DFT results

formula, symmetry, system, theory, remark, result, experiment
double perovskite strontium aluminum tantalate, -, -, AM05, -, atomic volume 11.8 Å³ per atom, -
tetragonal Sr2AuAg, P4/mmm, -, GGA-PBEsol, -, atomic volume 27.3 Å³ per atom, -
Y4Ir2AgAuC2, I4/mmm, -, WC, doubtful: it includes the strain energy of another functional's geometry, formation energy from the elements -0.66 eV/atom, -
cubic CsPN2, Fd-3m, -, HSE, -, theoretical E_gap 4.27 eV, -
tetragonal BaAu2Sn2, I4/mmm, +3% shear strain between [110] and [001], MACE-MPA-0 (machine-learned potential), -, strain energy 1.733 meV atom⁻¹; shearing stress 0.675 GPa, -
rock-salt tin antimonide, -, -, HSE, -, theoretical E_gap 0.00 eV, "SnSb (alloy, R-3m): band gap 0 eV (metallic, no gap)"
orthorhombic MgCd3SeTe3, Pmm2, -, r²SCAN, -, electron effective mass 0.12 m0, -
tetragonal Pb4CGe3, P-4m2, -, MACE-MPA-0 (machine-learned potential), -, lowest ω_opt(Γ) (< 0 if imaginary) 32.22 cm⁻¹, -
hexagonal Hf3Sn, P63/mmc, -, HSE, -, lowest ω_opt(Γ) (< 0 if imaginary) 50.28 cm⁻¹, -
hexagonal YPdP, P63/mmc, +2% biaxial strain in the (0001) plane, HSE, -, theoretical E_gap 0.00 eV, -
trigonal Cs2LiInCl6, P-3m1, +1.5% uniaxial strain along [1-100], LDA, -, theoretical lowest direct bandgap 3.413 eV, -
MgZrRuRh, P4mm, -, rSCAN, -, atomic volume 16.1 Å³ per atom, -
rhombohedral In3GaAlP5, R3m, -, PET-OMAD-S (machine-learned potential), -, atomic volume 23.3 Å³ per atom, -
orthorhombic dipotassium ditelluride, Pbam, -, r²SCAN, doubtful, static dielectric constant 11.2, -
Ti3InAl2, P4/mmm, -, PET-OMAD-S (machine-learned potential), -, formation energy from the elements -0.34 eV/atom, -
orthorhombic Mo2SiC, Imm2, -, GGA-PBEsol, without LO-TO splitting, highest Γ-point phonon frequency 544 cm⁻¹, -